Calculated properties

Calculations on the (121) face of orthorhombic Ce3Ag4Sn4 (Immm, no. 71) with DFT-r2SCAN yield a surface energy σ of 0.9 J/m^2.

With the study of doping limits (r2SCAN+rVV10, against HSE06's band edges), we obtain for tetragonal Cd5Te4Se (I-4, no. 82) a p-type dopability limit above the valence band edge of -0.17 eV, an n-type doping limit below the CBM of -0.40 eV and a min(n-type doping limit below CBM, p-type doping limit above VBM) of -0.40 eV.

Calculations on a neutral O vacancy (VO) in monoclinic Sr2Ir3O8 (C2/m, no. 12) (μ_O at the O-rich limit) with DFT-r2SCAN yield a formation enthalpy of 3.1 eV.

Calculations on tetragonal Ta2Ga3Al3 (P-4m2, no. 115) with DFT-r2SCAN yield a bulk modulus K of 145 GPa.

Calculations on the (001) face of orthorhombic Ca2CuAg (Amm2, no. 38) with RPA, on RPBE's structures (remark: relaxed again to a volume 9% larger than its try's) yield a ΔE_ads of CO at the RPA level of -0.47 eV.

With r2SCANh, we obtain for Zn2SiO4-III a net spin moment of 0.0 μB per atom.

With r2SCAN+rVV10, we obtain for lithiowodginite (LiTa3O8) a rigidity modulus of 71 GPa and a modulus of elasticity of 180 GPa.

Calculations on o-YbMnO3 with r2SCAN+U (remark: the magnetic order is undecided) yield a largest local moment of 3.30 μB, a net magnetization of 0.64 T, an absolute spin polarisation at the Fermi level of 100 % and an energy by which FM order is favored over the best competing order of -10 meV per magnetic atom. As measured, YbMnO3 (hexagonal manganite, P63cm) has an ordered moment of 3.41 μB (single crystal, for Mn, 13 K, single-crystal neutron diffraction).

With r2SCAN+rVV10, we obtain for a neutral Se vacancy (VSe) in trigonal Mg2In2Se5 (P-3m1, no. 164) (μ_Se at the Se-rich limit) a formation enthalpy of 1.6 eV.

With DFT-r2SCAN, we obtain for wolframite-type MgWO4 (P2/c, no. 13) an ε∞ of 4.10, a min ω_opt(Γ) of 98 1/cm and a top of the phonon spectrum at Γ with the LO–TO correction applied of 924 1/cm.

With r2SCANh, we obtain for rhombohedral Bi3InO6 (R-3, no. 148) (spin-unpolarized) a calculated Eg (direct) of 3.44 eV and a crystal density of 8.42 g/cm3.

Calculations on monoclinic Sr3Ga2O6 (P21/c, no. 14) with DFT-HSE06 yield a calculated Eg (direct) of 4.40 eV, a crystal density of 4.34 g/cm3 and a ΔE vs. competing phases of 47 meV/atom.

With DFT-r2SCAN, we obtain for Sr2InTaO6 (I4/m) a crystal density of 7.01 g/cm3, a ΔE vs. competing phases of 7 meV/atom and a cohesive energy of the solid of 6.07 eV/atom.

With DFT-r2SCAN, we obtain for the (010) face of orthorhombic LaPd6Cu6 (Immm, no. 71) a surface energy σ of 1.5 J/m^2.

With DFT-r2SCAN, we obtain for orthorhombic La3Pd4Zn4 (Immm, no. 71) a ΔHf of -0.7 eV/atom.

Calculations on the (001) face of orthorhombic Sc2Pt (Pnma, no. 62) with the study of adsorption in HSE06+D4 (starting from r2SCAN's structures) yield a HSE06-D4 adsorption energy of CO of -3.10 eV.

Calculations on the (0001) face of hexagonal Ti2CS (P63/mmc, no. 194) with r2SCAN+rVV10 yield a surface energy σ of 2.0 J/m^2.

With DFT-r2SCAN, we obtain for Mn3Fe (Immm) (remark: the magnetic order is undecided) a largest local moment of 3.30 μB, a net magnetization of 0.00 T and an absolute spin polarisation at the Fermi level of 0.00 %.

With DFT-r2SCAN, we obtain for hexagonal BaSm4Si3O12Se (P63, no. 173) a crystal density of 6.18 g/cm3 and a ΔE vs. competing phases of 41 meV/atom. In experiments on BaSm4Si3O12Se (hexagonal, P63/m), the density is 6.287 g/cm³ (single crystal, 153 K, calculated from X-ray cell).

Calculations on trigonal K4Zr5O12 (P-3m1, no. 164) with DFT-r2SCAN yield an optical dielectric constant calculated with r2SCAN of 3.83.

With DFT-r2SCAN, we obtain for orthorhombic Ta4NbRe3 (Pmmm, no. 47) a crystal density of 17.25 g/cm3, a ΔE vs. competing phases of 24 meV/atom, a cohesive energy of the solid of 8.01 eV/atom and a DOS at EF of 0.38 per eV per atom.

Calculations on BaZn2O3 (Immm) with an optimally tuned hybrid (PBE-based, with a spin-orbit correction) yield a calculated Eg,dir − Eg,fund (OT hybrid functional) of 0.52 eV.

Calculations on the (110) face of CsCl-type CoBe (slab: large) with DFT-r2SCAN yield a r²SCAN ΔE_ads(C) of 1.38 eV.

Calculations on the (10-10) face of hexagonal Hf10Ga3Sb3 (P-62m, no. 189) with DFT-r2SCAN yield an E_vac − EF of 4.3 eV.

Calculations on monoclinic ZnSbO2Cl (P21/c, no. 14) with r2SCAN+rVV10 yield a bulk modulus K of 25 GPa.

With DFT-r2SCAN, we obtain for Ba15HfZr4Ti12O48 (P1) a ΔHf of -3.4 eV/atom.

With RPBE, we obtain for the (01-18) face of rhombohedral MnNi4Zn3 (R-3m, no. 166) an Ead of H using RPBE of -0.558 eV, a CO adsorption energy using the revised PBE functional of Hammer, Hansen and Nørskov of -1.49 eV and a RPBE adsorption energy of H relative to that of CO of 0.93 eV.

Calculations on InCrO3 (R3c) with r2SCAN+rVV10 yield a crystal density of 6.56 g/cm3, a ΔE vs. competing phases of 45 meV/atom and a cohesive energy of the solid of 5.14 eV/atom.

With DFT-r2SCAN, we obtain for Ba2CuSn3 (Fmmm) a bulk modulus K of 42 GPa.

Calculations on the (0001) face of rhombohedral Ti5Hg2C3 (R-3m, no. 166) with DFT-PBEsol yield a surface energy σ of 1.7 J/m^2.

With DFT-r2SCAN, we obtain for monoclinic Zr36B18PN18 (Pm, no. 6) (spin-unpolarized) a ΔHf of -1.3 eV/atom.

With DFT-r2SCAN, we obtain for monoclinic Zn2Sn2As3N (C2, no. 5) a crystal density of 5.81 g/cm3, a ΔE vs. competing phases of 92 meV/atom and a cohesive energy of the solid of 2.98 eV/atom.